First-principles data

We ran r2SCAN+rVV10 on Sn2Ge2SSe3 in Pm, monoclinic ((001) in-plane biaxial strain of +3%) and found that its calculated E_g^dir is 1.293 eV.
When Mg2Hg2Te3Se in Cm is calculated with SevenNet-0 (machine-learned potential), the formation energy is -0.58 eV per atom.
We ran PBEsol on Au2InBS4 in I-4, tetragonal and found that its near-Fermi-level density of states (DOS, window half-width ≈ 0.2 eV) is 0.052 states/eV per atom.
We ran HSE06 on MoGeO2 in C2/m, monoclinic (constrained to the MoSnO2 lattice) and found that its near-Fermi-level density of states (DOS, window half-width ≈ 0.4 eV) is 0.314 states/eV per atom and its maximum local spin moment is 1.793 μ_B.
We ran TASK on In2AlN3 in P-3m1 (+1.6% biaxial strain in the (0001) plane) and found that its calculated E_g is 1.90 eV.
In the lab, C2H2O4 (P21/c) at ambient pressure shows a volume of 9.70 Å³/atom (228 K, diffraction). When C2H2O4 in P21/c, monoclinic (1 GPa) is calculated with HSE06+D3(BJ), the cell volume per atom is 9.1 Å^3/atom.
We ran MACE-MPA-0 (machine-learned potential) on Cd3As2O8 in P-1, triclinic (remark: without LO-TO splitting) and found that its highest Γ-point phonon frequency is 788 cm^-1.
We ran rev-vdW-DF2 on WRh7 in Fm-3m, cubic and found that its formation energy is -0.11 eV per atom.
We ran HISS on LiPd2In in Fm-3m, cubic and found that its cell volume per atom is 15.6 Å^3/atom.
When Ag6P2O6SeS in R3 is calculated with PBEsol (remark: doubtful), the average high-frequency dielectric constant is 6.964 and the directionally averaged long-wavelength refractive index is 2.639.
When K2Li2TeSe in Pmc21, orthorhombic is calculated with WC (remark: doubtful: it includes the strain energy of another functional's geometry), the excess enthalpy over a mechanical mixture of Pnma KLiTe and Pnma KLiSe is 13.01 meV/atom.
We ran TASK on Sc2O2S in P63/mmc, hexagonal and found that its calculated E_g is 3.05 eV.
We ran PET-OMat-S (machine-learned potential) on Li2MgHgN2 in R3m, rhombohedral (remark: without LO-TO splitting) and found that its highest Γ-point phonon frequency is 518 cm^-1.
When MgTiRuIr in F-43m is calculated with r2SCAN+rVV10, the formation energy is -0.63 eV per atom.
We ran r2SCAN on Li4SrSb2 in R-3m (+4.5% shear strain between [1-100] and [0001]) and found that its ΔE vs. the undeformed cell is 3.028 meV/atom and its τ_shear is 0.914 GPa.
We ran PBEsol on NaLiTe in P4/nmm, tetragonal (remark: without LO-TO splitting) and found that its highest Γ-point phonon frequency is 364 cm^-1.
We ran N12 on Ir4PtAl5 in P4/mmm, tetragonal and found that its near-Fermi-level density of states (DOS, window half-width ≈ 0.2 eV) is 0.200 states/eV per atom.
We ran PBEsol on Au2CdI4 in P-42m, tetragonal and found that its bulk modulus B_0 is 18 GPa.
We ran HSE06 on La2LiZnSi2 in P-6m2 and found that its near-Fermi-level density of states (DOS, window half-width ≈ 0.2 eV) is 0.434 states/eV per atom.
We ran r2SCAN on In5AlP6 in P3m1 (remark: without LO-TO splitting) and found that its highest Γ-point phonon frequency is 435 cm^-1.
When Pb4CdSe5 in I4/m, tetragonal is calculated with PBEsol, the maximum zone-centre phonon frequency ω_max of the modelled cell is 141.7 cm^-1.
When half-Heusler MgPdSb in F-43m, cubic is calculated with r2SCAN-L, the cell volume per atom is 21.0 Å^3/atom.
We ran PBEsol on In2AsN in P4/mmm, tetragonal and found that its near-Fermi-level density of states (DOS, window half-width ≈ 0.2 eV) is 0.460 states/eV per atom and its average Fermi velocity is 5.383 10⁵ m/s.
We ran r2SCAN on Ti2VC3 in Immm, orthorhombic and found that its lattice constant a is 3.011 angstrom, its cell length b is 4.263 angstrom, its c-axis lattice parameter is 9.049 angstrom, its density is 5.223 g/cm³ and its mean nearest-neighbor separation is 2.119 angstrom.